Simulation summary

compound & symmetry & case & theory & remark & result & expt. \\
\hline
magnesium tetraboride & Pnma, No. 62 & (1 0 1)-oriented surface & DFT-r2SCAN & - & E$_{surf}$ 2.1 J/m2 & - \\
Gd$_{2}$RbH$_{2}$O$_{2}$ & P6$_{3}$/mmc, No. 194 & - & DFT-r2SCAN & - & computed bandgap energy 0.0 eV & - \\
Dy$_{5}$AsS$_{5}$ & C2/m, No. 12 & - & DFT-r2SCAN & - & ρ 6.74 g/cc; decomposition energy ΔE$_{d}$ (compound minus competing phases) 1 meV per atom; DOS(E$_{F}$) 0.25 per eV per atom & - \\
Rh2TiTe7 & Pmmn & - & r2SCAN+D4 & - & atomic volume 26 A^3/atom & - \\
Pt3GeO8 & C2/m & (201) surface & DFT-r2SCAN & - & E$_{surf}$ 1.3 J/m2 & - \\
Be$_{4}$ZnMg$_{3}$Te$_{8}$ & P1, No. 1 & - & DFT-HSE06 & - & computed bandgap energy 3.0 eV & - \\
Al$_{3}$Be$_{2}$As$_{3}$Te$_{2}$ & Imm2, No. 44 & - & DFT-PBEsol & - & net spin moment 0.0 μB/atom & - \\
La6IrGa2 & P-62m & - & DFT-r2SCAN & - & computed bandgap energy 0.0 eV & - \\
Cs2Sc3O2N2 & P21/m & (001) surface & r2SCAN+rVV10 & - & E$_{surf}$ 0.1 J/m2 & - \\
In2Si2O7 & C2/m & (110) surface & r2SCAN+rVV10 & - & semilocal ionization energy 7.86 eV; electron affinity at the semilocal level 4.23 eV & - \\
Zr$_{7}$N$_{8}$ & Fm-3m, No. 225 & - & DFT-PBEsol & - & ρ 6.72 g/cc; decomposition energy ΔE$_{d}$ (compound minus competing phases) 17 meV per atom; DOS(E$_{F}$) 0.21 per eV per atom & - \\
W$_{2}$TeSe$_{3}$ & P-6m2, No. 187 & - & r2SCAN+rVV10 & - & modulus of rigidity (G) 33 GPa; elastic modulus (E) 80 GPa & - \\
Al$_{4}$Zn$_{3}$MgB$_{4}$O$_{16}$ & Pm, No. 6 & - & DFT-r2SCAN & - & ρ 4.26 g/cc; decomposition energy ΔE$_{d}$ (compound minus competing phases) 34 meV per atom; atomisation energy per atom 5.91 eV atom⁻¹ & - \\
Ba2La7As3Se6 & I4/mmm & - & DFT-r2SCAN & - & ρ 5.89 g/cc; atomisation energy per atom 5.22 eV atom⁻¹; DOS(E$_{F}$) 0.356 per eV per atom & - \\
AgSnF6 & P-1 & - & r2SCAN+rVV10 & - & modulus of rigidity (G) 15 GPa; elastic modulus (E) 39 GPa & - \\
SrPd3Se4 & Pm-3n & - & DFT-r2SCAN & - & atomic volume 22 A^3/atom & - \\
Hf$_{5}$Sb$_{3}$ & I4/mcm, No. 140 & - & DFT (LDA) & - & bulk modulus K 135 GPa & - \\
δ′-dititanium nitride & - & - & DFT-PBEsol & - & formation enthalpy -1.4 eV atom⁻¹ & Ti2N (P42/mnm): formation enthalpy = -397.4 kJ/mol (handbook value quoted as experimental) \\
HgSb2O6 & P-31m & (0001) surface & DFT-r2SCAN & - & ionization potential (IP) 7.5 eV & - \\
pyrochlore yttrium hafnate & Fd-3m, No. 227 & (3 3 1)-oriented surface, same orientation, cut at a different position & DFT-r2SCAN & - & E$_{surf}$ 1.3 J/m2 & - \\
Al4(P2S6)3 & C2 & (001) surface & r2SCAN+rVV10 & - & electron affinity at the semilocal level 3.92 eV; semilocal ionization energy 6.47 eV & - \\
Sr16HgHf7O32 & P2/m & - & DFT-r2SCAN & - & ρ 6.53 g/cc; decomposition energy ΔE$_{d}$ (compound minus competing phases) 49 meV per atom; atomisation energy per atom 6.16 eV atom⁻¹ & - \\
Cs3KAu2Br2 & P4/mmm & - & r2SCAN+rVV10 & - & ρ 5.76 g/cc; decomposition energy ΔE$_{d}$ (compound minus competing phases) 13 meV per atom; atomisation energy per atom 2.90 eV atom⁻¹ & - \\
Sc$_{3}$Y$_{4}$S$_{8}$ & I4/mmm, No. 139 & - & DFT-PBEsol & - & ρ 4.07 g/cc; decomposition energy ΔE$_{d}$ (compound minus competing phases) 29 meV per atom; DOS(E$_{F}$) 0.37 per eV per atom & - \\
AlLaBr$_{6}$ & P-1, No. 2 & - & DFT-r2SCAN & - & net spin moment 0.0 μB/atom & - \\
Ga$_{3}$La$_{4}$ & I-43d, No. 220 & - & DFT-r2SCAN & - & modulus of rigidity (G) 12 GPa; elastic modulus (E) 33 GPa & - \\
W$_{11}$TaTi$_{8}$N$_{20}$ & P4mm, No. 99 & - & DFT-r2SCAN & - & formation enthalpy -1.1 eV atom⁻¹ & - \\
Be11Al2Si11P24 & P1 & - & LAK & - & computed bandgap energy 1.6 eV & - \\
SnZn$_{2}$SiP$_{4}$ & I-4, No. 82 & - & r2SCAN, without spin-orbit coupling, at 300 K & - & electron density-of-states effective mass 0.47 m_0; m*$_{DOS}$,h 1.20 m_0 & - \\
SnZr$_{3}$N$_{2}$ & P6$_{3}$/mmc, No. 194 & - & DFT-r2SCAN & - & net spin moment 0.0 μB/atom & - \\
In$_{16}$PbSe$_{7}$S$_{16}$ & C2, No. 5 & (1 1 1)-oriented surface & DFT-r2SCAN & perhaps lowered by a distortion & E$_{surf}$ 0.4 J/m2 & - \\
Ca2GaAl3O8 & Pm & - & an estimate of Ce³⁺'s light (r2SCAN+U ΔSCF and a learned potential's force constants, scaled to measurement) & - & estimated Ce³⁺ 5d–4f photoluminescence (PL) energy 2.99 eV & - \\